Computed values

With PET-OMAD-S (machine-learned potential), we obtain for Al10TiW [P312] (-3% [0001] uniaxial strain) a mean atomic volume of 15.2 Å³ per atom.
Calculations on Sn2Sc2Ca [P4mm] (under an applied pressure of 6 GPa) with DFT (PBEsol) yield a mean atomic volume of 29.1 Å³ per atom.
As measured, unstrained NaBr (Fm-3m) has a volume of 26.65 Å³/atom (305 K, diffraction). Calculations on NaCl-type sodium bromide ((001) in-plane biaxial strain of -3.6%) with PBE+D3(BJ) yield a mean atomic volume of 24.1 Å³ per atom.
As measured, unstrained BP (F-43m) has a volume of 11.77 Å³/atom (diffraction). With DFT (PBEsol), we obtain for zinc-blende boron phosphide [F-43m] (-0.5% [111] uniaxial strain) a mean atomic volume of 11.5 Å³ per atom.
Calculations on Fe2OSe [R-3m] with DFT (PBEsol) (remark: not the ground state) yield a mean atomic volume of 12.3 Å³ per atom.
In the lab, unstrained CdTe (F-43m) shows a volume of 34.01 Å³/atom (diffraction). Calculations on zinc-blende cadmium telluride [F-43m] ((110) in-plane biaxial strain of +1%) with PET-OMAD-S (machine-learned potential) yield a mean atomic volume of 34.6 Å³ per atom.
Calculations on Fe3Mn [P4/mmm] with SevenNet-l3i5 (machine-learned potential) (remark: doubtful: it relaxed to a cell whose proportions differ from the given one's by over 8%) yield a mean atomic volume of 11.2 Å³ per atom.
Calculations on ordered NaTa0.5Nb0.5O3 [R3] ((0001) in-plane biaxial strain of +1%) with DFT (PBE) yield a mean atomic volume of 13.4 Å³ per atom.